Simulation summary

Ba3CaMn4O12 (P-3m1); rSCAN (remark: not the ground state); magnetic moment: 0.60 μB/atom
Co$_2$NiRh (No. 156); DFT-PBEsol; magnetic moment: 1.15 μB/atom
TiNbO4 (I-4m2), -1.2% biaxial strain in the (001) plane; DFT-PBEsol; magnetic moment: 0.10 μB/atom
WVS2Se2 (P3m1), +2% biaxial strain in the (0001) plane; SCAN; magnetic moment: 0.16 μB/atom
Co$_2$GePt (No. 225); DFT-PBEsol; magnetic moment: 0.63 μB/atom
Co$_2$NaO$_4$Sb (No. 129); DFT-r2SCAN; magnetic moment: 0.00 μB/atom
FeO$_4$S (No. 63), lattice parameters set to FeSeO$_4$ values; DFT-HSE06; magnetic moment: 0.67 μB/atom
AgCo (No. 166), pressurized to 12 GPa; DFT-PBEsol; magnetic moment: 0.87 μB/atom
ZnMnF4 (P4/mmm); r2SCAN+rVV10; magnetic moment: 0.83 μB/atom
CrNaO$_2$ (No. 12), -4.5% equibiaxial strain in (001); DFT-PBEsol; magnetic moment: 0.00 μB/atom
Na2HfCr3O8 (R-3m); DFT-r2SCAN; magnetic moment: 0.57 μB/atom
FeSiZn$_2$ (No. 225), lattice parameters set to Co$_2$FeSi values; DFT-r2SCAN; magnetic moment: 0.45 μB/atom
Co$_3$Cu (No. 139), +1.6% biaxial strain parallel to (110), zero out-of-plane strain; DFT-PBEsol; magnetic moment: 1.27 μB/atom
Sr2SnRuO6 (I4/m); DFT-PBEsol; magnetic moment: 0.20 μB/atom
H3Cu2O3I (R-3m); DFT-PBEsol; magnetic moment: 0.10 μB/atom
MoTe$_4$V (No. 187); DFT-PBE; magnetic moment: 0.14 μB/atom
Mn$_3$Rh$_3$Sn$_2$ (No. 99), lattice parameters set to Mn$_3$Fe$_3$Sn$_2$ values; DFT-PBEsol; magnetic moment: 0.88 μB/atom
Br$_5$CoCs$_3$ (No. 140), magnetic moments reversed on every other (101) plane; DFT-PBE; magnetic moment: 0.00 μB/atom
olivine MnNaO$_4$P (No. 62); DFT-r2SCAN; magnetic moment: 0.00 μB/atom
VFe (Pm-3m); DFT-r2SCAN (remark: doubtful); magnetic moment: 0.35 μB/atom [experimental value: saturation moment per atom = 0.41 μB (saturation magnetisation)]
PbNiAsO4 (P-1); DFT-r2SCAN; magnetic moment: 0.00 μB/atom
Cd$_2$EuNa (No. 123); DFT-PBE; magnetic moment: 1.81 μB/atom
CrGe$_2$Se$_3$ (No. 71); DFT-HSE06; magnetic moment: 0.67 μB/atom
Br$_4$CoCr$_3$S$_4$, sheet, uniaxial strain ε$_{xx}$ = +2.4%, x ∥ shortest lattice vector; DFT-PBEsol; magnetic moment: 0.75 μB/atom